DFT results

Compound & Symmetry & Case & lab value & Theory & Remark & Volume [Å³ per atom] \\
\hline
CaPdAuGa2 & I-4m2 & - & - & PBEsol & - & 19.2 \\
YRuGeSi2 & Fmm2 & - & - & PET-OMat-S (machine-learned potential) & - & 17.8 \\
LaBrI$_2$ & Cmcm & +1.5% (010) biaxial strain & - & HSE06+D3 & - & 39.0 \\
MnO & Cmc21 & -3% biaxial strain in the (001) plane & unstrained MnO (Fm-3m): volume 10.97 Å³/atom (diffraction) & PBEsol & doubtful: it relaxed to a cell whose proportions differ from the given one's by over 8% & 11.6 \\
Pt$_2$Nb & I4/mmm & - & Pt2Nb (Immm): volume 15.60 Å³/atom (diffraction) & LDA & - & 15.6 \\
InAs & P4$_2$/mnm & - & InAs (F-43m): volume 27.79 Å³/atom (diffraction) & LDA & - & 28.7 \\
A15 SnZr$_3$ & - & - & volume 22.31 Å³/atom (diffraction) & PET-OMAD-S (machine-learned potential) & - & 21.5 \\
MoP2 & C2/m & - & - & LDA & - & 14.2 \\
BeSe & P4$_2$/mnm & ε_[001] = -1%, uniaxial & - & SCAN & - & 17.8 \\
B$_3$N$_2$As & I$\bar{4}$m2 & ε_[110] = +1.5%, uniaxial & - & SCAN & - & 8.2 \\
Al$_2$CaTe$_4$ & P4/nbm & - & - & r2SCAN & - & 32.0 \\
AlIrRhTa & Pmmm & - & - & rMS-RPBEl & - & 14.9 \\
GaZnAu$_2$Ba & I$\bar{4}$m2 & - & - & r2SCAN & - & 23.0 \\
B3N2Sb & P-4m2 & - & - & LDA & - & 9.3 \\
CH2ClF & P21 & at 2 GPa & CH2ClF (P21) at ambient pressure: volume 13.39 Å³/atom (30 K, diffraction) & r²SCAN+D3(BJ) & - & 11.2 \\
InZnZrHf & I4/mmm & - & - & r2SCAN & - & 19.8 \\
Ag$_4$C$_2$SO$_5$ & Pm & - & - & r2SCAN & - & 13.9 \\
ordered In$_{0.75}$Al$_{0.25}$As$_{0.25}$Sb$_{0.75}$ & Amm2 & - & - & HSE12s & - & 31.8 \\
Cu$_2$ScLuO$_2$Te$_2$ & P4mm & - & - & MACE-MPA-0 (machine-learned potential) & - & 17.8 \\
ZrSrP$_2$O$_8$ & C2/m & - & - & r2SCAN & - & 14.0 \\
BaNaAuF6 & C2 & - & - & HSE03 & - & 17.9 \\
L12 Mn3Ge & Pm-3m & +1.2% uniaxial strain along [001] & - & CHGNet 0.3.0 (machine-learned potential) & - & 12.2 \\
RuPt$_2$Mo$_4$Nb & P$\bar{4}$m2 & - & - & r2SCAN & - & 15.6 \\
Mo$_3$Nb$_2$Al & P2/m & - & - & HSEsol & - & 15.7 \\